Simulation summary

When the (11-20) surface of YbZn2As2 in P-3m1, no. 164 (slab thickness = 8.3 Å) is calculated with HISS (remark: doubtful: it includes the strain energy of another functional's geometry), the surface energy is 0.76 J/m2.
When a germanium-for-arsenic substitution (Ge_As) (next to 4 Ga) in InGa2As3 in P31m, no. 157 (on 1 of 18 sublattice sites) is calculated with HSE, the theoretical widest gap near the Fermi level is 0.665 eV and the theoretical gap between filled and empty levels is 0.000 eV.
We ran HSE on KCO2H in Cmcm, no. 63 and found that its energy of formation is -1.34 eV/atom. Experiment gives it a formation enthalpy of -679.7 kJ/mol (298.15 K, critically evaluated thermochemical data).
When a tantalum-for-aluminum substitution (Ta_Al) in ScAlO3 perovskite (on 1 of 8 sublattice sites) is calculated with HSE, the theoretical widest gap near the Fermi level is 4.130 eV, the theoretical gap between filled and empty levels is 1.746 eV and the net spin moment of the cell is 2 μB.
We ran GGA-PBEsol on the (0 1 0) surface of TiCo3Al2 in Cmmm, no. 65 (slab thickness = 18.3 Å) and found that its work function is 4.66 eV.
We ran HSE on Sr2ZnAsBi in P-1, no. 2 and found that its theoretical widest gap near the Fermi level is 0.598 eV and its theoretical gap between filled and empty levels is 0.598 eV.
When In substituting for Tl (site 2 of 2) in AuTlSb in Pna21 (1 in 8) is calculated with r²SCAN, the substitution energy is -0.10 eV.
We ran GGA-PBEsol on Hf3Ta3Ir10 in P2/m, no. 10 and found that its energy of formation is -0.71 eV/atom.
We ran HSE on Hf substituting for Nb in Ti3Ta4NbC4 in P3m1 (1 in 4) (remark: doubtful: it includes the strain energy of another functional's geometry) and found that its substitution energy is 0.16 eV.
When Ba substituting for Cs (3-fold site) in Cs4In2S5 in P-1 (1 in 16) is calculated with GGA-PBEsol, the substitution energy is -0.16 eV.
When P substituting for Sb in La2AsSb in R-3m (1 in 7) is calculated with HSE, the density of states within about 0.4 eV of the Fermi level is 0.083 states/eV per atom.
When Ir5ZnAl4 in P4/mmm, no. 123 is calculated with PET-OMat-S (machine-learned potential), the energy of formation is -0.83 eV/atom.
When the (1 1 1) surface of Cs2BiF6 in Fm-3m, no. 225 (slab thickness = 10.7 Å) is calculated with r²SCAN, the mean distance to the nearest neighbour is 2.368 Å, the distance between the film's outermost nuclei is 7.718 Å and the shortest distance between two atoms is 2.131 Å.
When the (11-20) surface of MgCd4S3Se2 in R3m, no. 160 (slab thickness = 8.3 Å) is calculated with HSE, the ionization energy is 6.47 eV.
When neutral interstitial indium (In_i) in Pd8In2Bi in P4/mmm, no. 123 (33-atom supercell, referenced to the pure elements) is calculated with HSE (remark: doubtful: it includes the strain energy of another functional's geometry), the defect formation energy is 0.07 eV.
We ran PET-MAD-S 1.6 (machine-learned potential) on Mg3Ta2TiOs6 in Cmmm, no. 65 and found that its shear modulus (Hill average) is 91.27 GPa, its Young's modulus (Hill average) is 232.3 GPa, its highest zone-centre vibration of the computed cell is 350.7 cm⁻¹, its energy of mixing from MgTaOs2 and MgTiOs2 in the P4/mmm structure is -8.360 meV/atom, its Poisson's ratio (Hill average) is 0.273 and its longitudinal speed of sound in a polycrystal is 4.463 km/s.
We ran DD-RSH-CAM on HfWO5 in Pm and found that its theoretical widest gap near the Fermi level is 3.281 eV and its theoretical gap between filled and empty levels is 3.281 eV.
When Cs2SnCl6 in P-3m1, no. 164 is calculated with r²SCAN (remark: doubtful), the hole mass (harmonic mean over directions) is 2.786 m_e.
We ran rVV10 on BiSbSSe2 in P2/m and found that its volume is 28.0 Å³/atom.
When Pd4Ni in I4/m, no. 87 is calculated with r²SCAN, the density is 11.28 g/cm³, the mean distance to the nearest neighbour is 2.698 Å, the lattice constant a is 6.087 Å, the lattice constant c is 3.849 Å and the mean distance from Pd to its 12 nearest neighbours is 2.724 Å.
When the (100) surface of YCoSn in Pnma (7.2 Å film) is calculated with EV93, the work function is 3.86 eV.
We ran DFT-LDA on neutral antisite bismuth on the tellurium sublattice (Bi_Te) (next to 3 Bi) in BiInTe3 in P-1, no. 2 (30-atom supercell, referenced to the pure elements) (remark: doubtful) and found that its defect formation energy is 0.76 eV.
We ran DFT-LDA on wurtzite GaP in P63mc and found that its theoretical widest gap near the Fermi level is 1.286 eV and its theoretical gap between filled and empty levels is 1.286 eV. As measured, GaP (wurtzite, P63mc) has a band gap of 2.13 eV (nanostructure, 4 K).
We ran MS0 on neutral antisite tin on the tellurium sublattice (Sn_Te) (7-fold site) in PdSnTe4 in P2/m, no. 10 (24-site supercell) and found that its density of states within about 0.4 eV of the Fermi level is 0.449 states/eV per atom.
When Cu2Hg4Al2Te3Se5 in Pm is calculated with PET-OMat-S (machine-learned potential), the shear modulus (Hill average) is 17.46 GPa, the Young's modulus (Hill average) is 46.42 GPa, the highest zone-centre vibration of the computed cell is 318.3 cm⁻¹, the energy of mixing from CuHg2AlTe4 and CuHg2AlSe4 in the Pmn21 structure is 17.89 meV/atom, the Poisson's ratio (Hill average) is 0.330 and the longitudinal speed of sound in a polycrystal is 3.263 km/s.
When neutral hydrogen at an interstitial site (H_i) in ScInTe2 in R3m, no. 160 (28-site supercell) is calculated with r²SCAN, the density of states within about 0.4 eV of the Fermi level is 0.111 states/eV per atom.
We ran HSE on Ta2WCu in P4/mmm, no. 123 (remark: doubtful: it includes the strain energy of another functional's geometry) and found that its energy of formation is 0.06 eV/atom.
We ran GGA-PBEsol on a neutral Mn vacancy in MnAl2 in Fddd (24-atom cell, Al-rich) and found that its defect formation energy is 0.98 eV.
We ran MACE-MPA-0+D3(BJ) (machine-learned potential) on the (1 0 0) surface of Sr4BiTe2Br in I4/mmm, no. 139 (slab thickness = 6.6 Å) and found that its surface energy is 0.45 J/m2.
We ran HISS on the (1 0 0) surface of SrAu2SiSe4 in I222, no. 23 (slab thickness = 16.4 Å) and found that its theoretical smallest direct gap is 2.159 eV.
We ran r²SCAN on Ga3AlN4 in I-42m, no. 121 and found that its lattice constant a is 4.472 Å and its lattice constant c is 8.936 Å.
When the (110) surface of Y2CoZn in Fm-3m (7.2 Å film) is calculated with r²SCAN, the surface energy is 1.23 J/m2.